DFT results

At the MACE-MPA-0 (machine-learned potential) level, orthorhombic Cr2Ni2AgAu3 (#69) shows a Voigt–Reuss–Hill shear modulus of 48.27 GPa, a polycrystalline Young's modulus (Hill) of 129.4 GPa, a Poisson's ratio νH in the Hill approximation of 0.340, an isotropic aggregate VP of 4.028 km s⁻¹, an isotropic aggregate VS of 1.982 km s⁻¹ and a Debye temperature (elastic) of 265.5 K.
According to DFT-LDA, rhombohedral lanthanum cobalt oxide (-0.5% biaxial strain in the (0001) plane) has a near-Fermi-level density of states (DOS, window half-width ≈ 0.2 eV) of 0.647 states/eV per atom.
According to DFT (r2SCAN), rhombohedral Li3NbSeTe3 (#160) has a hole effective mass (harmonic mean over directions) of 1.134 m0, a Voigt–Reuss–Hill shear modulus of 4.65 GPa, a polycrystalline Young's modulus (Hill) of 11.85 GPa, an elastic constant C11 of 14.33 GPa and an elastic constant C12 of 4.37 GPa.
At the DFT (r2SCAN) level, tetragonal Nb4VRh5 (#123) (-1.5% biaxial strain in the (001) plane) shows an out-of-plane strain ε⊥ for the (001) orientation of 1.354 %.
According to r2SCAN+D3(BJ), monoclinic InGaAlTe3 (#8) has a lattice constant a of 17.95 Å, a lattice constant b of 4.160 Å, a lattice parameter c of 10.81 Å, a density of 5.053 g/cc, an average nearest-neighbor distance of 2.619 Å and a lattice angle β of the conventional cell of 104.6 deg.
According to DFT (PBEsol), trigonal PbHgSSe (#156) has a formation enthalpy of -0.21 eV atom⁻¹.
According to DFT (r2SCAN), tetragonal Hg3WN4 (#121) (+2% uniaxial strain along [001], other dimensions held) (remark: doubtful: a label or description may not fit the structure that was computed) has a longest center-to-vertex distance in the N coordination polyhedron of 1.886 Å.
At the WC level, antiperovskite Ba3SnO (+3% uniaxial strain along [001]) shows a calculated electronic band gap of 0.00 eV.
At the DFT-LDA level, cubic Cd2Pb (#225) shows a frequency of the lowest Γ-point optical mode (negative values denote imaginary frequencies) of 78.99 1/cm.
At the DFT (r2SCAN) level, Sn3Pb5O8 (I4mm) shows a formation enthalpy of -1.34 eV atom⁻¹.
According to DFT-LDA, orthorhombic GeSn2Se2Te (#42) has a formation enthalpy of -0.34 eV atom⁻¹.
According to DFT (r2SCAN), tetragonal Ba3Pb5O8 (#107) has an onset of the high-absorption region (α ≥ 10/μm) of 2.814 eV, a 589 nm reflectivity of 21.64 %, a RI at 589 nm of 2.740, a k (589 nm) of 0.003, a RI at 193 nm of 1.584 and a k (193 nm) of 1.531.
According to HSEsol, tetragonal CrHfF6 (#139) (spins ferromagnetic) has a largest local spin magnetic moment μ_spin of 3.757 μ_B.
At the DFT (r2SCAN) level, orthorhombic MgScPd2 (#65) shows a density of 6.923 g/cc, an average nearest-neighbor distance of 2.796 Å, a lattice constant a of 6.467 Å, a lattice constant b of 12.98 Å, a lattice parameter c of 3.225 Å and a mean distance between the scandium site and the 14 closest atoms of 2.986 Å.
According to DFT (PBEsol), orthorhombic LiAlZr2O6 (#25) has an atomic volume of 12.8 Å^3/atom.
According to DFT (r2SCAN), rhombohedral NaBrF2 (#166) (-3.6% biaxial strain in the (0001) plane) has an atomic volume of 17.0 Å^3/atom.
At the rSCAN level, trigonal In2AlN3 (#156) shows a hole effective mass (harmonic mean over directions) of 0.370 m0.
According to DFT (r2SCAN), Rh4NiPtZn6 (I4/mmm) has a density of 11.05 g/cc, an average nearest-neighbor distance of 2.573 Å, a lattice constant a of 4.226 Å, a lattice parameter c of 17.80 Å and a mean distance between the platinum site and the 8 closest atoms of 2.583 Å.
According to hybrid DFT (HSE06), rhombohedral Hf2GaC (#160) (at 8 GPa) has an average electron speed at the Fermi level of 7.548 10⁵ m/s.
According to hybrid DFT (HSE06), trigonal W2Ru7Co (#156) (remark: doubtful) has an atomic volume of 13.7 Å^3/atom.
According to DFT (PBEsol), orthorhombic B3P2As (#25) (at 8 GPa) has a frequency of the lowest Γ-point optical mode (negative values denote imaginary frequencies) of 146.1 1/cm.
At the BEEF-vdW level, tetragonal Mn5Pt3 (#123) shows a near-Fermi-level density of states (DOS, window half-width ≈ 0.2 eV) of 1.189 states/eV per atom, a degree of spin polarisation around EF of 31.16 % and a largest local spin magnetic moment μ_spin of 3.297 μ_B.
At the hybrid DFT (HSE06) level, orthorhombic zinc metavanadate (#38) shows a calculated minimum direct band gap of 3.394 eV. In experiments on ZnV2O6 (C2/m), the smallest direct gap is 2.6 eV (powder, diffuse reflectance).
At the DFT (r2SCAN) level, tetragonal K3MnCl5 (#140) shows an elastic constant C44 of 12.13 GPa, a largest local spin magnetic moment μ_spin of 4.374 μ_B, a Poisson's ratio νH in the Hill approximation of 0.266, an isotropic aggregate VP of 3.519 km s⁻¹, an isotropic aggregate VS of 1.987 km s⁻¹ and a Debye temperature (elastic) of 216.2 K.